C3H6KNO5 (P21/c): theory against experiment

Volume: calculated: r2SCAN+rVV10 9.66 Å³/atom | measured: 9.95 Å³/atom (100 K, diffraction)